Formula & Space group & Case & experiment & Method & Result \\
\hline
KHF$_{2}$ & #140 & (110)-plane biaxial strain: -2.4% & - & DFT (PBE) & ΔE vs. the undeformed cell 3.119 meV atom⁻¹; direction-averaged in-plane stress σ$_{ip}$ (positive for tension) -1.552 GPa \\
AlLiAs$_{2}$O$_{7}$ & #5 & - & - & DFT (PBEsol) & cell volume per atom 10.9 Å^3/atom \\
hcp Sc & P63/mmc & +1.5% biaxial strain in the (10-10) plane & - & rVV10 & electronic DOS in a window of about ±0.2 eV centered on the Fermi energy 2.118 states/eV per atom; average Fermi velocity 2.195 10⁵ m/s \\
Sc$_{6}$YN$_{7}$ & #12 & - & - & TPSS & cell volume per atom 11.9 Å^3/atom \\
Cu$_{3}$Pt$_{2}$Co$_{3}$ & #115 & uniaxially strained by +0.75% along [001] & - & DFT (PBEsol) & magnetic moment 0.75 μ_B/atom \\
NiBNP & P-6m2 & - & - & DFT-LDA & cell volume per atom 12.6 Å^3/atom \\
In$_{3}$PAs$_{2}$ & #44 & - & - & PET-MAD-S 1.6 (machine-learned potential) & ΔE$_{f}$ -0.38 eV atom⁻¹ \\
rutile MgF2 & P42/mnm & - & volume 10.73 Å³/atom (diffraction) & PET-OMAD-S (machine-learned potential) & cell volume per atom 11.0 Å^3/atom \\
γ-CuI & #216 & - & volume 29.08 Å³/atom (diffraction) & SevenNet-0+D3(BJ) (machine-learned potential) & cell volume per atom 26.4 Å^3/atom \\
Ag$_{2}$LaLi & #123 & uniaxially strained by -0.8% along [110] & - & DFT (PBEsol) & electronic DOS in a window of about ±0.2 eV centered on the Fermi energy 0.639 states/eV per atom; average Fermi velocity 5.242 10⁵ m/s \\
zinc-blende ZnSe & F-43m & +3% biaxial strain in the (001) plane, other dimensions held & unstrained ZnSe (F-43m): band gap 2.58 eV (298 K) & PW91 & calculated bandgap 1.03 eV \\
Al$_{2}$GaAs$_{3}$ & #156 & - & - & revPBE+D3(BJ) & cell volume per atom 22.6 Å^3/atom \\